DFT results

[r2SCAN meta-GGA] MoO6PbSe (P-1): calculated volume deformation potential of the minimum direct band gap = 2.55 eV, modulus of hydrostatic compression = 41.8 GPa
[r²SCAN+rVV10] TlPbI3 (thallium lead iodide) (Cmcm): calculated volume deformation potential of the minimum direct band gap = 1.14 eV, modulus of hydrostatic compression = 21.7 GPa
[r²SCAN+rVV10] Sr2Ca2Bi2Se (I4/mmm): calculated volume deformation potential of the minimum direct band gap = -3.04 eV, modulus of hydrostatic compression = 36.5 GPa
[r2SCAN meta-GGA] O12P3TaZr (R3c): calculated volume deformation potential of the minimum direct band gap = -2.61 eV, modulus of hydrostatic compression = 79.1 GPa
[r²SCAN+U] SrMoSiO5 (C2/c): calculated volume deformation potential of the minimum direct band gap = 0.33 eV, log-log slope of magnetic moment versus volume = 0.18, modulus of hydrostatic compression = 129 GPa
[r²SCAN+U] Ca2O4V (Pbam): calculated volume deformation potential of the minimum direct band gap = 0.33 eV, log-log slope of magnetic moment versus volume = 0.20, modulus of hydrostatic compression = 144 GPa
[r²SCAN+U] Ni2GaO2(BO3) (Pbam): calculated volume deformation potential of the minimum direct band gap = -0.14 eV, log-log slope of magnetic moment versus volume = 0.02, modulus of hydrostatic compression = 196 GPa
[r²SCAN+rVV10] O6P4S4 (I-4c2): calculated volume deformation potential of the minimum direct band gap = 3.24 eV, modulus of hydrostatic compression = 10.0 GPa
[r²SCAN+rVV10] C10H8N2O (P-1): calculated volume deformation potential of the minimum direct band gap = -0.57 eV, modulus of hydrostatic compression = 11.0 GPa
[r²SCAN+rVV10] Bi2OS2 (C2/m): calculated volume deformation potential of the minimum direct band gap = 0.30 eV, modulus of hydrostatic compression = 29.0 GPa
[r2SCAN meta-GGA] Y2Ti2O7 (yttrium dititanate) (Cmc2_1): calculated volume deformation potential of the minimum direct band gap = -0.99 eV, modulus of hydrostatic compression = 151 GPa; vs measured: Y2Ti2O7 (Fd-3m): bulk modulus = 170.7 GPa (single crystal, resonant ultrasound spectroscopy)
[r2SCAN meta-GGA] BaMnS5Y2 (I4/mcm): calculated volume deformation potential of the minimum direct band gap = 1.88 eV, log-log slope of magnetic moment versus volume = 0.10, modulus of hydrostatic compression = 67.3 GPa
[r²SCAN+rVV10] Al2BaTe4 (Cccm): calculated volume deformation potential of the minimum direct band gap = 0.80 eV, modulus of hydrostatic compression = 25.5 GPa
[r2SCAN meta-GGA] ZnInAlS4 (I-4): calculated volume deformation potential of the minimum direct band gap = -2.74 eV, modulus of hydrostatic compression = 44.9 GPa
[r²SCAN+rVV10] Ba3PtSe2 (Immm): calculated volume deformation potential of the minimum direct band gap = 0.67 eV, modulus of hydrostatic compression = 40.9 GPa
[r2SCAN meta-GGA] SrAlTaO5 (C2/c): calculated volume deformation potential of the minimum direct band gap = -2.76 eV, modulus of hydrostatic compression = 122 GPa
[r²SCAN+rVV10] As2Te2S (R-3m): calculated volume deformation potential of the minimum direct band gap = 3.45 eV, modulus of hydrostatic compression = 31.7 GPa
[r²SCAN+rVV10] CaAl2Si2-type As2BaCd2: calculated volume deformation potential of the minimum direct band gap = -3.33 eV, modulus of hydrostatic compression = 52.9 GPa
[r2SCAN meta-GGA] BaMg2(BO3)2 (P-1): calculated volume deformation potential of the minimum direct band gap = -5.44 eV, modulus of hydrostatic compression = 56.9 GPa
[r2SCAN meta-GGA] LiYF4 (I41/a): calculated volume deformation potential of the minimum direct band gap = -5.68 eV, modulus of hydrostatic compression = 86.1 GPa; vs measured: bulk modulus = 81 GPa (Voigt average of ultrasonic elastic constants)
[r2SCAN meta-GGA] Nd3O7Ta (Cmcm) (remark: 4f levels left out): calculated volume deformation potential of the minimum direct band gap = 2.71 eV, modulus of hydrostatic compression = 136 GPa
[r2SCAN meta-GGA] O5Sc2Zn2 (R3m): calculated volume deformation potential of the minimum direct band gap = -3.05 eV, modulus of hydrostatic compression = 160 GPa
[r²SCAN+rVV10] InAl2Sb3 (Cc): calculated volume deformation potential of the minimum direct band gap = -2.95 eV, modulus of hydrostatic compression = 53.6 GPa
[r2SCAN meta-GGA] AlTaO4 (aluminum tantalate) (Pnc2): calculated volume deformation potential of the minimum direct band gap = -3.88 eV, modulus of hydrostatic compression = 221 GPa